Simulation summary

At the PBE level, Au<sub>2</sub>NiO<sub>4</sub> (space group I4<sub>1</sub>/a, #88) (+1% biaxial strain parallel to (001), zero out-of-plane strain) (remark: doubtful) shows a density of states within about 0.4 eV of the Fermi energy of 0.449 states/eV per atom.

At the PBE level, D022 Al<sub>3</sub>Ta (space group I4/mmm, #139) shows a volume per atom of 16.0 Å^3/atom. Experimentally, Al3Ta (I4/mmm) has a volume of 15.75 Å³/atom (293 K, diffraction).